| formula | symmetry | case | functional | remark | result | expt. |
|---|---|---|---|---|---|---|
| tetragonal Ti3Ni4As4 | I-42m, no. 121 | neutral interstitial helium, 33 atoms per supercell | OFR2 | - | calculated largest gap near EF 0.879 eV; calculated ε(lowest unoccupied) − ε(highest occupied) 0.879 eV | - |
| In3Se2S | C2/m | P substituting for S, 1 in 6 | rev-vdW-DF2 | doubtful: the cells may differ in a second way, such as a distortion that only some of them made, so their differences needn't come from the stated change | calculated largest gap near EF 0.585 eV | - |
| Cd2HgS2Se | Imm2 | As substituting for Se, 1 in 5 | DD-r2SCANH | doubtful | calculated largest gap near EF 0.664 eV; calculated ε(lowest unoccupied) − ε(highest occupied) 0.664 eV | - |
| rhombohedral LaBi2AlO6 | R3, no. 146 | - | DD-r2SCANH | - | calculated largest gap near EF 4.387 eV; calculated ε(lowest unoccupied) − ε(highest occupied) 4.387 eV | - |
| tetragonal magnesium indium selenide | I-42m, no. 121 | sulfur dopant on a selenium site, 5% S doping | LDA | - | calculated largest gap near EF 0.932 eV; calculated ε(lowest unoccupied) − ε(highest occupied) 0.932 eV | - |
| Hf2TiSiO8 | I-4m2 | Al substituting for Si, 1 in 4 | HSE06 | - | calculated largest gap near EF 4.790 eV; calculated ε(lowest unoccupied) − ε(highest occupied) 0.559 eV; total spin magnetic moment of the cell 1 μB; largest single-site spin moment (m_max) 0.189 μB | - |
| orthorhombic copper germanate | - | vanadium dopant on a germanium site, 1/8 substitution | HSE06+D3(BJ) | not the ground state; doubtful | calculated largest gap near EF 2.085 eV | undoped CuGeO3 (orthorhombic chain germanate, Pmma): band gap = 3.5 eV (optical absorption) |
| ScAgSnS4 | Imma | - | r2SCAN+D3(BJ)-ATM | - | calculated largest gap near EF 0.383 eV; calculated ε(lowest unoccupied) − ε(highest occupied) 0.383 eV | - |
| rhombohedral Mo2SSe2Te | R3m, no. 160 | antimony dopant on a selenium site (site 2 of 2), 1/8 substitution | HSE06 | - | calculated largest gap near EF 0.336 eV; calculated ε(lowest unoccupied) − ε(highest occupied) 0.000 eV | - |
| β-aluminium titanate | Cmcm, no. 63 | palladium dopant on an aluminum site, 25% Pd doping | HSE06 | - | calculated largest gap near EF 1.951 eV; calculated ε(lowest unoccupied) − ε(highest occupied) 1.951 eV; total spin magnetic moment of the cell 1 μB; largest single-site spin moment (m_max) 0.585 μB | - |
| Rb2VF4 | I4/mmm | Cs substituting for Rb, 1 in 8 | TM | - | calculated largest gap near EF 0.995 eV; calculated ε(lowest unoccupied) − ε(highest occupied) 0.995 eV | - |
| benitoite-type BaSi4O9 | - | manganese dopant on a silicon site (6-fold site), 1/8 substitution | GW (G0W0 from HSE06) | - | calculated largest gap near EF 5.880 eV; calculated ε(lowest unoccupied) − ε(highest occupied) 5.880 eV | - |
| monoclinic ordered Sn0.25Ge0.75O2 | C2, no. 5 | bismuth dopant on a germanium site (site 2 of 2), 1/6 substitution | HISS | doubtful | calculated largest gap near EF 2.282 eV | - |
| chalcopyrite AGSe | - | - | r2SCAN+D3(BJ) | - | calculated largest gap near EF 0.890 eV; calculated ε(lowest unoccupied) − ε(highest occupied) 0.890 eV | band gap = 1.82 eV (chalcopyrite) |
| hexagonal YGaO3 | P63cm, no. 185 | lutetium dopant on an yttrium site (site 1 of 2), 1/6 substitution | AM05 | - | calculated largest gap near EF 3.055 eV; calculated ε(lowest unoccupied) − ε(highest occupied) 3.055 eV | - |
| wurtzite-derived Mg2PN3 | - | cobalt dopant on a phosphorus site, 12.5% Co doping | DD-r2SCANH | - | calculated largest gap near EF 3.377 eV; calculated ε(lowest unoccupied) − ε(highest occupied) 3.377 eV | undoped Mg2PN3 (Cmc21): band gap = 5.0 eV (powder, diffuse reflectance) |
| Ga3BAs4 | P1 | Hg substituting for B, 1 in 4 | r2SCAN+D4 | - | calculated largest gap near EF 0.864 eV; calculated ε(lowest unoccupied) − ε(highest occupied) 0.000 eV | - |
| cubic magnesium nitride | Ia-3, no. 206 | ruthenium dopant on a magnesium site, 1/24 substitution | PBEsol | doubtful | calculated largest gap near EF 1.062 eV | undoped Mg3N2 (anti-bixbyite, Ia-3): band gap = 2.8 eV |
| In3Ga5N8 | Pm | neutral In vacancy (site 2 of 3), 32-atom cell | r2SCAN+D3(BJ)-ATM | - | calculated largest gap near EF 0.440 eV; calculated ε(lowest unoccupied) − ε(highest occupied) 0.440 eV | - |
| Ga2Al2NP3 | R3m | neutral P-on-N antisite, 32-atom cell | DSH | - | calculated largest gap near EF 0.572 eV; calculated ε(lowest unoccupied) − ε(highest occupied) 0.572 eV | - |
| HgRhF6 | R-3 | - | PBE0 | doubtful | calculated largest gap near EF 2.849 eV | - |
| triclinic Ca5Ge3O11 | P-1, no. 2 | - | HSE06 | - | calculated largest gap near EF 5.193 eV; calculated ε(lowest unoccupied) − ε(highest occupied) 5.193 eV | - |
| Cu2MnZrS4 | Fmm2 | Mg substituting for Cu, 1 in 8 | PBEsol | - | calculated largest gap near EF 0.413 eV; calculated ε(lowest unoccupied) − ε(highest occupied) 0.000 eV | - |
| triclinic ordered Mg0.5Cd0.5Te | P1, no. 1 | - | M06 | - | calculated largest gap near EF 2.776 eV; calculated ε(lowest unoccupied) − ε(highest occupied) 2.776 eV | - |